Crystal; Space group; System; observed; Functional; Remark; Result
4H-Ge; P63/mmc; -2.4% uniaxial strain along [11-20], other dimensions held; -; PBEsol; -; lowest zone-center optical phonon frequency (negative if imaginary) 45.43 cm-1
Sn3GeO8; P-4m2, #115; ε_biax = -1% in the (110) plane; -; PET-OMat-S+D3(BJ) (machine-learned potential); -; volume per atom 13.1 Å3/atom
MoCo3; Pm-3m, #221; -; -; PBEsol; -; "average DOS within approximately ±0.4 eV of the Fermi level 0.958 states/eV per atom; spin polarization near the Fermi level -1.18 %; maximum zone-centre vibrational frequency of the computational cell 282.4 cm-1; largest single-site spin moment (m_max) 0.188 Bohr magnetons"
B3 beryllium selenide; -; ε_biax = -1.2% in the (111) plane; BeSe (F-43m): highest zone-centre phonon = 501 cm⁻¹ (film, Raman scattering); GFN1-xTB (tight binding); without LO-TO splitting; highest Γ-point phonon frequency 573 cm-1
GaSe (gallium(II) selenide); C2/m, #12; -; -; r²SCAN+D3(BJ); -; Se-site bond length averaged over the 3 nearest neighbours 2.465 angstrom
BeZnSeTe; P3m1, #156; -; -; HSE06; -; theoretical band gap 2.30 eV
SmIrPt; Imma, #74; using the LaIrPt cell parameters; -; PBEsol; -; theoretical band gap 0.00 eV
Mg2GeSiN4; I-4, #82; -; -; PBEsol; -; volume per atom 11.2 Å3/atom
BiGaSe3; R3m; -; -; r²SCAN+D3(BJ); -; lowest zone-center optical phonon frequency (negative if imaginary) 21.94 cm-1
YScInN3; P3m1; -; -; SG4; -; volume per atom 12.6 Å3/atom
SrGaAlTe4; P4/nbm, #125; -; -; WC; -; volume per atom 31.6 Å3/atom
In2SeI4; I4/mmm, #139; -; -; optB88-vdW; -; "orientationally averaged effective hole mass (harmonic average) 0.426 mₑ; VRH shear modulus G 6.50 GPa; VRH Young's modulus 16.82 GPa; C11 31.58 GPa; C12 7.90 GPa"